Computed values

HSE06@PBE run on ZnGe2O5 (P-1) finished: calculated energy band gap = 4.00 eV
WC run on InVSe4 (P2_1/c), spin polarisation off finished: calculated energy band gap = 0.00 eV
GW (G0W0@PBE) run on rock salt CaO finished: calculated energy band gap = 5.85 eV [experimental value: band gap = 6.9 eV (rocksalt)]
DFT-LDA run on Sc3CoC4 (Immm), under uniaxial strain of -3% in the [100] direction, other dimensions fixed finished: calculated energy band gap = 0.00 eV [experimental value: unstrained Sc3CoC4 (Immm): band gap = 0 eV (a metal, no gap)]
r²SCAN run on Cd3B2Ge3C2 (P-6m2), at 4.5 gigapascals finished: calculated energy band gap = 0.00 eV
GGA-PBEsol run on ZrP2 (Pnma), -1.5% uniaxial strain along [010] finished: calculated energy band gap = 0.00 eV
B3LYP run on Mg3Cd4HgSe8 (Pm), (010)-plane biaxial strain: +2%, cell clamped out of plane finished: calculated energy band gap = 2.08 eV
r2SCAN+rVV10 run on WSn2TaS8 (P3m1) finished: calculated energy band gap = 0.00 eV
GGA-PBE run on Mo6LaSe8 (R-3) finished: calculated energy band gap = 0.00 eV [experimental value: band gap = 0 eV (Chevrel phase, a metal, no gap)]
GGA-PBE run on VFeN2 (P-4m2), -3% uniaxial deformation along [100] finished: calculated energy band gap = 0.00 eV
HSE run on Na2Nb2O3S3 (R3) finished: calculated energy band gap = 1.88 eV
HSE06@PBE run on rutile GeO2 (P4_2/mnm) finished: calculated energy band gap = 2.95 eV [experimental value: band gap = 4.68 eV (rutile, 10 K, optical absorption)]
r²SCAN run on ordered Ge0.25Si0.75O2 (Fmm2) finished: calculated energy band gap = 5.50 eV
PBE+D3(BJ) run on Hf5S6Se2Te2 (Cm), +2% uniaxial deformation along [100] finished: calculated energy band gap = 0.00 eV
GLLB-SC run on B1 KCl, at 4 gigapascals finished: calculated energy band gap = 10.27 eV [experimental value: KCl (Fm-3m) at ambient pressure: band gap = 8.7 eV]
HSE06@PBE run on In2AlN3 (Cmc2_1), +2.25% (100) biaxial strain finished: calculated energy band gap = 1.42 eV